r²SCAN run on La6NbNi (space group P21/m) (remark: the magnetic order is undecided) finished: net moment = 0.07 μB per atom
HSE06 run on Mn2Fe8O5(PO4)5 (space group #15) finished: mean altermagnetic splitting in HSE06 = 0.249 eV
r²SCAN run on TaNb3N4 (space group P63/mmc) finished: volume = 10.6 Å³ per atom
an optimally tuned hybrid with spin-orbit coupling run on chalcopyrite LiGaTe2 (space group #122) finished: calculated band gap = 2.68 eV [experiment: band gap 2.41 eV]